* La4SiTe3 (#65): r²SCAN volume 33.6 Å³/atom
* MgSc2SiO6 (#14): r²SCAN volume 9.4 Å³/atom
* BiSbSiO6 (#149): r²SCAN volume 12.2 Å³/atom
* MoSnB (Cmcm): r²SCAN volume 15.3 Å³/atom
* BeWO4 (#152): r²SCAN+U volume 14.5 Å³/atom
* CuSeO4 (P-1): r²SCAN volume 13.9 Å³/atom
* V2ReB2 (#59): r²SCAN volume 10.1 Å³/atom
* AgGaGe2O6 (#15): r²SCAN volume 11.8 Å³/atom
* YCo4Al (#65): r²SCAN volume 14.6 Å³/atom
* Ba12Sr4Ca7BeMo8O48 (#8): HSE06 volume 14.4 Å³/atom
* Ca2AlZr3N4 (#194): r²SCAN volume 15.1 Å³/atom
* Mg3BN3 (P63/mmc): r²SCAN volume 12.4 Å³/atom; vs expt.: volume 12.46 Å³/atom (diffraction)